Within DFT (PBEsol), NiO2F (C2221) is found to have a bulk elastic modulus of 100 GPa.
CaPdCu4 (F-43m) was studied in PET-OMAD-S (machine-learned potential), where its bulk elastic modulus equals 110 GPa.
Li2SiSe3 (Imm2) was studied in SevenNet-0 (machine-learned potential), where its bulk elastic modulus equals 27 GPa.
ScVO4 (P2/c) was studied in DFT (PBEsol), where its bulk elastic modulus equals 161 GPa. Measurements on ScVO4 (zircon, I41/amd) find a bulk modulus of 178 GPa (300 K, high-pressure powder XRD).
RhPt3 (P4/mmm) was studied in DFT (r2SCAN), where its bulk elastic modulus equals 275 GPa.
Within SevenNet-l3i5 (machine-learned potential), antiperovskite Ni3InC is found to have a bulk elastic modulus of 190 GPa.
Within PET-OMat-S (machine-learned potential), YAgAs (P-6m2) is found to have a bulk elastic modulus of 78 GPa.
Within DFT (PBEsol), Zr2NbC2N (P-3m1) is found to have a bulk elastic modulus of 271 GPa.
Within MACE-MPA-0+D3(BJ) (machine-learned potential), In2Ga5N7 (R3m) is found to have a bulk elastic modulus of 146 GPa.
Within Hartree-Fock, SrCaTi2SnO8 (Cm) (remark: doubtful: the cell is unstable against strain in DFT) is found to have a bulk elastic modulus of 141 GPa.
Within DFT (r2SCAN), Ag2TlBiCl6 (R3) is found to have a bulk elastic modulus of 27 GPa.
Ti4ZrCu (P4/mmm) was studied in SevenNet-l3i5 (machine-learned potential) (remark: doubtful: it relaxed to a cell whose proportions differ from the given one's by over 8%), where its bulk elastic modulus equals 109 GPa.
Rb2Li2SrP2 (R-3m) was studied in DFT (PBEsol), where its bulk elastic modulus equals 7 GPa.
Within DFT (PBEsol), Ti5Cu3 (P-4m2) is found to have a bulk elastic modulus of 135 GPa.
Within PET-MAD-S 1.6 (machine-learned potential), ordered AgTlS1.5Se0.5 (C2) is found to have a bulk elastic modulus of 50 GPa.
Within DFT (PBEsol), Ag2Cu3 (C2/m) is found to have a bulk elastic modulus of 143 GPa.